When NiAgPd$_2$In$_2$ (space group P3m1, #156) is calculated with BLYP, the average DOS within approximately ±0.2 eV of the Fermi level is 0.472 states/eV per atom.
We ran r2SCAN+rVV10 on HfPtS$_2$Se$_2$ (space group Cm, #8) (lattice parameters set to HfSnS$_2$Se$_2$ values) and found that its B$_0$ is 17 GPa.
We ran PBEsol+DMFT on TiTa2Mo (space group P4/mmm) and found that its largest persistent d-electron local moment in the paramagnet is 0.237 Bohr magnetons, its largest equal-time local magnetic moment of any d shell is 1.700 Bohr magnetons and its quasiparticle mass renormalization is 1.104.
We ran PBEsol on cubic Laves phase Au$_2$Pb (-0.5% (001) biaxial strain) and found that its volume is 20.9 Å³ per atom. Experiment gives unstrained Au2Pb (Fd-3m) a volume of 20.75 Å³/atom (diffraction).
When C$_{29}$H$_{23}$OP (space group Cc, #9) (0.5 GPa) is calculated with optB88-vdW, the calculated bandgap is 3.43 eV.
We ran HSE06 on Sr2NiPtO6 (space group P-3m1) (remark: doubtful: it includes the strain energy of another functional's geometry) and found that its formation energy from the elements is -1.63 eV/atom.
When WTa$_2$VC$_3$ (space group R3m, #160) is calculated with PET-OMat-S (machine-learned potential), the C$_{44}$ is 15.18 GPa and the Poisson's ratio ν$_H$ in the Hill approximation is 0.392.
When Y$_2$TaN$_3$O (space group Immm, #71) (15 GPa) is calculated with HSE06, the a is 3.796 angstrom, the unit-cell edge length b is 3.892 angstrom, the c is 11.97 angstrom, the ρ is 7.824 g/cc, the ⟨d$_{NN}$⟩ is 2.018 angstrom and the shortest Y–neighbor distance in the first coordination shell is 2.139 angstrom.
When InSb$_3$STe$_5$ (space group Cm, #8) is calculated with rVV10, the volume is 32.4 Å³ per atom.
We ran r²SCAN on Mg$_7$MnO$_8$ (space group P4/mmm, #123) and found that its calculated bandgap is 1.02 eV.
When CsCl-type RhIn (space group Pm-3m) (+1% uniaxial strain along [111]) is calculated with MS-B86bl, the average DOS within approximately ±0.2 eV of the Fermi level is 0.605 states/eV per atom, the average Fermi velocity is 3.699 10⁵ m/s, the E$_{strained}$ − E$_{unstrained}$ is 0.915 meV per atom and the longitudinal stress in uniaxial tension (+) or compression (−) is 1.963 GPa.
We ran PBEsol on Cd$_2$Hg$_3$S$_2$Te$_3$ (space group Imm2, #44) (3 GPa) and found that its volume is 23.4 Å³ per atom.
When NiVGe (space group I4/mmm, #139) is calculated with r²SCAN, the average DOS within approximately ±0.2 eV of the Fermi level is 0.952 states/eV per atom.
We ran PET-OMat-S (machine-learned potential) on Bi$_6$WO$_{12}$ (space group R$\bar{3}$, #148) and found that its lowest zone-centre optic mode frequency (negative when imaginary) is 64.96 cm⁻¹.
When CdHg3S4 (space group P-43m) (on the lattice of MgHg3S4) is calculated with PBEsol, the B$_0$ is 68 GPa.
We ran MS-PBEl on VGe$_2$ (vanadium digermanide) (space group P6$_2$22, #180) and found that its average DOS within approximately ±0.2 eV of the Fermi level is 0.619 states/eV per atom and its relative energy E$_{rel}$ vs. the MoSi$_2$-type polymorph is -30.01 meV per atom.
When Ti$_2$Sn$_3$ (space group Fdd2, #43) is calculated with PET-OMat-S (machine-learned potential), the formation energy from the elements is -0.15 eV/atom.
When Mg2SnS4 (space group P-3m1) is calculated with GLLB-SC, the hole effective mass (harmonic mean over directions) is 0.783 m_e.
When K$_2$ZnGeSe$_4$ (space group P4/nbm, #125) is calculated with SevenNet-0 (machine-learned potential), the volume is 27.7 Å³ per atom.
We ran LDA on C$_4$H$_{21}$NO$_6$ (space group P2$_1$/m, #11) (1 GPa) (remark: doubtful: the cell isn't fully relaxed) and found that its calculated direct band gap is 6.930 eV.
We ran LDA on Ru6Co (space group R-3m) (at 1.5 GPa) and found that its calculated bandgap is 0.00 eV.
When C6H2Cl2O4 (space group P21/c) is calculated with rVV10, the lowest zone-centre optic mode frequency (negative when imaginary) is 70.11 cm⁻¹.
We ran PBEsol+DMFT on Ir$_3$NiSi$_2$ (space group P$\bar{4}$m2, #115) and found that its largest persistent d-electron local moment in the paramagnet is 0.078 Bohr magnetons, its largest equal-time local magnetic moment of any d shell is 0.999 Bohr magnetons and its quasiparticle mass renormalization is 1.077.
We ran evGW@r2SCAN on Cd3STe2 (space group Imm2) and found that its calculated direct band gap is 1.707 eV.